How well do first-principles methods describe C10H16Cl2N4O8 (P-1)?

Volume
- experiment: 10.02 Å³/atom (291 K, diffraction)
- calculated, r²SCAN+rVV10: 9.15 Å³/atom